Simulation summary

* BaLi2Se2 (P-3m1, trigonal): HSE06 calculated direct band gap 3.823 eV
* Li2SSe2Si (Cmc21, orthorhombic): HSE06 lowest q = 0 optical phonon frequency ν_opt (minus sign if imaginary) 62.44 cm⁻¹
* SrGaAlS4 (P4/nbm): HSE06 calculated E_gap 4.39 eV
* TeZn, +1.5% [001]/[110] shear strain: PBEsol (remark: doubtful) one-third of the trace of the high-frequency dielectric tensor 9.105, static refractive index n(0) averaged over directions 3.018; vs measured: unstrained TeZn (F-43m): electronic permittivity 7.28; unstrained TeZn (cubic (-43m), F-43m): refractive index 2.91 (at 700 nm)